Simulation summary

Formula; Symmetry; Case; Functional; Remark; Result; lab value
tetradymite-type Bi2Se2Te; -; two-dimensional (2D) nanosheet, layer count 2; r2SCAN+D4; -; E_vac − E_CBM 4.73 eV; -
NiAuSn2; No. 164; -; GGA-PBE; -; "DOS within ~0.2 eV of E_F 0.487 states/eV per atom; mean magnitude of the group velocity on the Fermi surface 6.996 10⁵ m/s"; -
manganese monoselenide (MnSe); No. 164; -; LAK; -; largest atomic spin magnetic moment 4.235 μ_B; -
Cs2KScH6; No. 225; -; GGA-PBEsol; -; hole effective mass (harmonic mean over directions) 1.118 mₑ; -
ordered Bi2Se0.5S2Te0.5; No. 8; -; PET-OMat-S+D3(BJ) (machine-learned potential); -; "G_VRH 16.96 GPa; E_Hill 42.91 GPa; maximum zone-centre phonon frequency ω_max of the modelled cell 239.4 cm^-1; mixing energy relative to Bi4Se5Te and Bi4S5Te in the C2/m structure 2.173 meV/atom"; -
orthorhombic manganese monophosphide(001) surface; -; 5.9 Å thick layer; GGA-PBE; -; "⟨d_NN⟩ 2.278 Å; z_max − z_min of the slab's atomic positions 5.176 Å; shortest interatomic distance d_min 2.243 Å"; -
Sr4Fe2NiPtO12; No. 139; -; PBE+U; -; "DOS within ~0.4 eV of E_F 0.422 states/eV per atom; spin polarization ratio near the Fermi energy -4.39 %; largest atomic spin magnetic moment 3.613 μ_B"; -
hcp Al; P63/mmc; Cd substituting for Al, 1 in 48; PBE+D3(BJ); doubtful; DOS within ~0.4 eV of E_F 0.381 states/eV per atom; -
indium gallium zinc oxide (InGaZnO4); No. 160; neutral In_Zn defect, 28-atom supercell, elemental reference states; DFT-LDA; doubtful: it includes the strain energy of another functional's geometry; E_f 0.57 eV; -
ε-Ag3Sn; -; -; GGA-PBE; -; "length of lattice vector a 4.877 Å; unit-cell parameter b 6.057 Å; c-axis lattice parameter 5.260 Å; D_calc 9.455 g cm⁻³; ⟨d_NN⟩ 2.986 Å; shortest interatomic distance d_min 2.981 Å"; a = 4.78, b = 5.968, c = 5.184 Å (diffraction, on the paper's own axes), density = 9.83 g/cm³ (aged filings)
Pt4NiSi5; No. 156; -; GGA-PBE; -; DOS within ~0.4 eV of E_F 0.368 states/eV per atom; -
FeMo2; P-3m1; (11-20) surface, 10.9 Å film; PW91; -; net magnetization 0.83 μ_B/atom; -
Ga2Al2N3P; No. 8; neutral N_P defect, 32-atom supercell, elemental reference states; PET-MAD-S 1.6 (machine-learned potential); -; E_f -2.53 eV; -
SiSn; R-3m; Al substituting for Sn, 7.14% Al; GGA-PBEsol; -; "length of lattice vector a 4.133 Å; c-axis lattice parameter 21.28 Å; average distance from the dopant site to its 4 nearest neighbors 2.551 Å; lattice volume change on a per-atom basis -1.690 %"; -
TaN; P63/mmc; P substituting for N, 1 in 18; LAK; doubtful: it includes the strain energy of another functional's geometry; ΔE_sub 4.03 eV; -
L11 NiCu; -; -; WC; doubtful; DOS within ~0.4 eV of E_F 0.917 states/eV per atom; -
ordered Zr0.5Ti0.5Si2(010) surface; No. 38; 3.6 Å thick layer; DFT-LDA; -; "⟨d_NN⟩ 2.422 Å; z_max − z_min of the slab's atomic positions 2.836 Å; shortest interatomic distance d_min 2.347 Å"; -
SrCa3Pb2Ti2O12; P-4; -; PBEsol+U; -; electron band mass 0.42 mₑ; -
Ta3WN4; P-6m2; neutral Ta vacancy (site 1 of 2), 32-atom cell, from the pure elements; r²SCAN; -; E_f 1.57 eV; -
Ge3Si3N8; C2; Al substituting for Si (site 1 of 2), 1 in 6; GGA-PBEsol; -; ΔE_sub 0.95 eV; -
KGdO2(11-20) surface; No. 166; 7.0 Å thick layer; GGA-PBEsol; -; surface energy γ 1.02 J/m²; -
Nb3S4; No. 176; Se_S defect (6-fold site), 1 of 16 replaced; GGA-PBEsol; doubtful; DOS within ~0.4 eV of E_F 0.385 states/eV per atom; -
Sn4C3Ge; No. 160; neutral C_i defect, 32-atom supercell, elemental reference states; r2SCAN+SOC; doubtful: it includes the strain energy of another functional's geometry; E_f 2.44 eV; -
ordered Ba0.5Sr0.5Hf0.5Zr0.5O3; No. 216; -; r²SCAN; -; mean atomic volume 14.4 Å^3/atom; -